Computed values

Co1 Fe1 Ni1 [I4mm] by MACE-MPA-0 (machine-learned potential) => bulk modulus K 173 GPa; vs measured: Co1 Fe1 Ni1 (alloy, Fm-3m): bulk modulus 177 GPa (from single-crystal sound velocities)
La3 Pb7 [Cmmm] by r²SCAN => enthalpy of formation -0.6 eV/atom
Pt1 Se4 Sn1 [C2/m], free-standing 2D crystal, 2 layers by vdW-DF => conduction band minimum below the vacuum level 5.1 eV
Ru3 W1 [P63/mmc] by GGA-PBEsol => enthalpy of formation -0.1 eV/atom
Ge2TeSSe2, neutral S-on-Ge antisite (next to 2 S and 4 Se) in a sheet, 36-atom cell by GGA-PBE => vacuum work function 5.3 eV
θ-Al2O3 (100) [C2/m], 5.8 Å film by r²SCAN+D3(BJ)-ATM => specific surface energy 0.9 J/m2; vs measured: Al2O3 (phase not stated): mean surface energy 0.905 J/m² (polycrystal)
ordered NbAs0.5P0.5 (010) [Imm2], 6.8 Å film by optB88-vdW => vacuum work function 4.9 eV
baddeleyite-type HfO2 (001), 5.3 Å film by GGA-PBE => conduction band minimum below the vacuum level 2.8 eV; vs measured: HfO2 (phase not stated): electron affinity 2.5 eV
Al3InO6 [Cm] by SevenNet-l3i5 (machine-learned potential) => Hill shear modulus 72.76 GPa, E_Hill 189.5 GPa, ω_max(Γ) of the simulation cell 789.0 1/cm, E_mix (ref. In2O3 and Al2O3, both C2/m) 38.97 meV per atom, Poisson's ratio ν_H in the Hill approximation 0.302, longitudinal acoustic velocity (polycrystalline average) 7.597 km/s
Mg1 Pb1 S6 Zr2 [Pm], neutral native Pb interstitial, 30-atom cell by HSE06@PBE => calculated widest gap in the density of states around E_F 1.155 eV, calculated energy gap between occupied and unoccupied states 1.104 eV
Ag1 Mn1 O4 P1 [P-1], Sn incorporated on the P sublattice (site 1 of 2), 1 in 4 by GGA-PBE => M_tot per cell 18.99 μB, maximum local spin moment 4.489 μB
K2 Nb1 O6 Ta1 [P4mm], neutral vacant O site (next to 1 Ta), 30-atom cell by GGA-PBE => maximum atomic displacement in the host lattice 0.208 Å
F1 Lu1 O1 (0001) [R-3m], 6.2 Å film by r²SCAN => mean nearest-neighbor separation 2.246 Å, film thickness (nucleus to nucleus) 4.487 Å, smallest interatomic separation 2.229 Å
BiInS3 [P21/m], (010) surface, 7.7 Å film by GGA-PBEsol => mean nearest-neighbor separation 2.500 Å, film thickness (nucleus to nucleus) 6.754 Å, smallest interatomic separation 2.398 Å
TaMoS2Se2 [Cm], sheet, 2 layers by MS2 (remark: doubtful) => vacuum work function 5.9 eV
AlCu [P-1], neutral Al vacancy (next to 3 Al and 8 Cu), 30-atom cell by GGA-PBE => mean radial shift ⟨Δr⟩ of the defect's first neighbours (negative if inward) -0.035 Å, maximum atomic displacement in the host lattice 0.209 Å
SnSiO4 [Cmmm], neutral Sn vacancy, 24-atom cell by r²SCAN => mean radial shift ⟨Δr⟩ of the defect's first neighbours (negative if inward) 0.118 Å, maximum atomic displacement in the host lattice 0.355 Å
La1 Pd2 Sb2 (100) [P4/nmm], 6.9 Å film by GGA-PBE (remark: doubtful: it includes the strain energy of another functional's geometry) => specific surface energy 0.7 J/m2
Al2 C2 Nb3 Ti1 [P3m1], N incorporated on the C sublattice (next to 3 Nb and 3 Ti), 1 in 8 by GGA-PBEsol => DOS near E_F (about ±0.4 eV) 0.383 states/eV per atom
Cd1 Ge1 N2 [P3m1] by MACE-MPA-0 (machine-learned potential) => bulk modulus K 118 GPa
Co2 Hf1 Si2 (100) [I4/mmm], 3.7 Å film by GGA-PBEsol => mean nearest-neighbor separation 2.311 Å, film thickness (nucleus to nucleus) 2.511 Å, smallest interatomic separation 2.215 Å
zinc-blende Si0.5Ge0.5 by PET-OMat-S (machine-learned potential) => average volume per atom 22 Å³/atom
C1 Li2 O3 [C2/m] by GGA-PBEsol => ω_max(Γ) of the simulation cell 1469 1/cm
Br1 Rb1 (110) [Pm-3m], 11.2 Å film by HSE06@PBE => calculated energy gap 4.9 eV; vs measured: bulk Br1 Rb1 (Fm-3m): band gap 7.2 eV
Ge1 O4 Sn2 Zn1 [Pm], free-standing 2D crystal, 2 layers by MS2 (remark: doubtful) => E_vac − E_VBM 4.1 eV
Al2 Ga1 N3 [P3m1] by HSE06@PBE => calculated widest gap in the density of states around E_F 4.094 eV, calculated energy gap between occupied and unoccupied states 4.094 eV; vs measured: Al2 Ga1 N3 (alloy, P63mc): band gap 4.87 eV (film, optical transmittance and reflectance)
ordered Ge0.5Si0.5O2 (100) [P-421m], 8.7 Å film by GGA-PBEsol => E_vac − E_VBM 8.2 eV
YSc [P-6m2], (11-20) surface, 6.9 Å film by GGA-PBEsol => mean nearest-neighbor separation 3.218 Å, film thickness (nucleus to nucleus) 5.284 Å, smallest interatomic separation 3.169 Å
Te1 Zn1, (10-10)-cut slab, about 7 Å thick, with S for the outermost Te by HSE06@PBE => conduction band minimum below the vacuum level 3.7 eV
hexagonal GeO2, neutral vacant Ge site, 27-atom cell by HSE06@PBE (remark: doubtful) => calculated widest gap in the density of states around E_F 2.277 eV; vs measured: undoped GeO2 (hexagonal, quartz type, P3121): band gap 6.6 eV
wurtzite ZnS (10-10) [P63mc], 6.6 Å film by GGA-PBEsol => E_vac − E_VBM 6.0 eV; vs measured: ZnS (phase not stated): ionisation energy 7.5 eV
ordered Ta0.5Nb0.5P (010) [Pc], 9.4 Å film by GGA-PBEsol => specific surface energy 2.6 J/m2